Calculated properties

MoS2 (R3m, rhombohedral) (at the lattice parameters of MoSe2) was studied in DFT-LDA, where its m_e* equals 0.57 m_0. When MoS2 (P63/mmc) is measured, the electron mass is 0.85 m_e (approximate, electron-doped surface layer, density of order 1e13 cm-2, ARPES).
Within PET-OMat-S (machine-learned potential), TiNiSi2 (P4/mmm, tetragonal) is found to have an elastic stiffness coefficient c44 of 60.49 GPa and a Poisson's ratio (Hill) of 0.341.
TaPtSe4 (P2/m, monoclinic) was studied in rev-vdW-DF2, where its mean atomic volume equals 23 A^3/atom.
Within DFT (PBE), TaNbO5 (P21/m, monoclinic) (at 4 GPa) is found to have a m_e* of 0.55 m_0.
Within DFT (PBE), Cs3NbO8 (I-42m, tetragonal) is found to have a m_e* of 1.93 m_0.
Within DFT-LDA, ScBN2 (P-6m2, hexagonal) (at the lattice parameters of AlBN2) (remark: doubtful: it relaxed to a cell whose proportions differ from the given one's by over 8%) is found to have a density of states N(E) averaged over approximately E_F ± 0.2 eV of 0.060 states/eV per atom.
Cd3Hg3S4Se2 (Cm, monoclinic) (-1.6% [100] uniaxial strain) was studied in DFT (PBE) (remark: doubtful: the gap is so narrow that the bands may be crossed or inverted), where its theoretical E_g (direct) equals 0.043 eV.
Within DFT (PBEsol), δ-MoN (P63mc, hexagonal) is found to have a mean atomic volume of 10 A^3/atom. When MoN (P63mc) is measured, the volume is 10.01 Å³/atom (diffraction).